In the lab, the (110) surface of ZnTe (F-43m) shows an ionisation energy of 5.76 eV ((110) face). We ran LDA on the (110) surface of ZnTe [F-43m] (8.7 Å film) and found that its ionization energy is 5.35 eV.
We ran HSE06@PBE on a sheet of Sb2Te3 [Pnma] (2 layers) and found that its electron affinity is 3.90 eV.
When ZnInAlO4 [#160] is calculated with r2SCAN+D3(BJ), the formation energy is -2.32 eV per atom.
We ran LDA on the (11-20) face of Al3PAsSb [#156] (6.2 Å thick layer) and found that its electron affinity is 5.13 eV.
We ran WC on the neutral point defect Li_{i} in HfZrTiGeO8 [#82] (24-atom supercell, referenced to the pure elements) (remark: doubtful: it includes the strain energy of another functional's geometry) and found that its formation energy is 0.63 eV.
We ran SevenNet-0 (machine-learned potential) on the neutral point defect Vac_{Al} (site 2 of 2) in D022 VAl3 (V-rich limit, 36-atom supercell) and found that its formation energy is 1.00 eV.
When Cd2HgSe3 [#156] is calculated with Stillinger-Weber (force field), the shear modulus (Hill average) is 26.47 GPa, the Young's modulus (Hill average) is 68.05 GPa, the elastic constant C11 is 91.32 GPa, the elastic constant C12 is 35.08 GPa, the elastic constant C13 is 32.27 GPa and the elastic constant C33 is 94.19 GPa.
When the point defect Zn_{Si} in cubic V3Si (12.5% Zn doping) is calculated with LDA (VWN) (remark: doubtful), the density of states within about 0.4 eV of the Fermi level is 1.209 states/eV per atom.
We ran r2SCAN+rVV10 on an atomically thin sheet of rucklidgeite (PbBi2Te4) [#166] (2 layers thick) and found that its mean distance to the nearest neighbour is 3.127 Å, its height between the outermost atoms is 25.59 Å and its mean spacing of the layers is 14.29 Å.
When the (010) face of CdHgZnTe3 [#44] (4.6 Å thick layer) is calculated with HSE06@PBE, the electron affinity is 3.40 eV.
We ran PBEsol on the point defect As_{Si} (next to 2 Co, 2 Ni and 6 Si) in CoNi3Si8 [#65] (1/16 substitution) and found that its density of states within about 0.4 eV of the Fermi level is 0.254 states/eV per atom.
We ran SevenNet-l3i5 (machine-learned potential) on the (11-20) face of ordered MgS0.5Se0.5 [#156] (10.3 Å thick layer) and found that its surface energy is 0.50 J/m².
We ran PBE on the (0001) surface of LiAg2 [P-3m1] (13.7 Å film) and found that its surface energy is 0.57 J/m².
We ran PBE on goethite (HFeO2) [Pnma] and found that its calculated widest gap near the Fermi level is 0.415 eV and its calculated gap between filled and empty levels is 0.415 eV.
Measurements on Li7Sn2 (Cmmm) find a formation enthalpy of -366.3 kJ/mol (powder, 298 K). When Li7Sn2 [Cmmm] is calculated with RPBE (remark: doubtful: it includes the strain energy of another functional's geometry), the formation energy is -0.34 eV per atom.
When an atomically thin sheet of ScAgP2S6 [#163] (1L) is calculated with r2SCAN+D3(BJ), the hole mass (harmonic mean over directions) is 3.954 m_e.
When Ta4Cr3WN8 [P-6m2] is calculated with MS2, the magnetic moment is 0.25 μB per atom.
Measurements on CaZrO3 (Pm-3m) find a volume of 12.99 Å³/atom (diffraction). We ran rigid-ion Morse (force field) on CaZrO3 [#140] and found that its volume is 13.4 Å³ per atom.
When the point defect P_{O} (site 3 of 3) in Ta2O5 [#65] (20% P doping) is calculated with LAK, the net spin moment of the cell is 1 μB and the largest spin moment on one atom is 0.388 μB.
When the neutral point defect As_{Sb} in ordered GaSb0.25As0.75 [#215] (32-atom supercell, referenced to the pure elements) is calculated with LDA (remark: doubtful: it includes the strain energy of another functional's geometry), the formation energy is -0.23 eV.
We ran LDA on the point defect P_{Se} (site 3 of 3) in a sheet of W2MoS3Se3 (16.7% P doping) (remark: doubtful) and found that its work function is 5.72 eV.
When a sheet of Ga2SeS [P-3m1] (2 layers) is calculated with PBE+D3(BJ), the ionization energy is 5.60 eV.
When the (110) surface of zinc-blende GaBi [F-43m] (9.0 Å film) is calculated with PBEsol, the electron affinity is 4.00 eV.
We ran PBEsol on Sn2Ge2TeSe3 [#8] (remark: doubtful: the cell and its end members may not have kept one structure) and found that its energy of mixing from SnGeTe2 and SnGeSe2 in the Cm structure is 5.924 meV/atom.
We ran PET-OMat-S (machine-learned potential) on a neutral Cd vacancy in MgCd2ZnS2O2 [Amm2] (32-atom cell, from the pure elements) and found that its formation energy is 4.38 eV.
We ran PBE+D3(BJ) on an atomically thin sheet of HfZr2SnS8 [#8] (1L) and found that its ionization energy is 6.47 eV.
We ran rev-vdW-DF2 on Sc2Hf2Cu3Ag [I4mm] and found that its formation energy is -0.19 eV per atom.
We ran PET-OMAD-S (machine-learned potential) on the (11-20) face of TaPbSe2 [#187] (3.4 Å thick layer) and found that its surface energy is 0.91 J/m².
When Ti2O3 (R-3c) is measured, the work function is 3.9 eV (single crystal, (10-12) face, UHV cleaved). We ran PBEsol on the (001) face of Th2S3-type Ti2O3 [#62] (4.1 Å thick layer) and found that its work function is 3.77 eV.
We ran rVV10 on AgBP2S6 [#5] (remark: without LO-TO splitting) and found that its highest zone-center phonon is 625 cm⁻¹.
We ran LDA on PbAl2SnO6 [R3] and found that its electron effective mass is 0.55 electron masses.
As measured, HfO2 (phase not stated) has an electron affinity of 2.7 eV. We ran PBEsol on the (010) face of HfO2 [#18] (10.3 Å thick layer) and found that its electron affinity is 1.73 eV.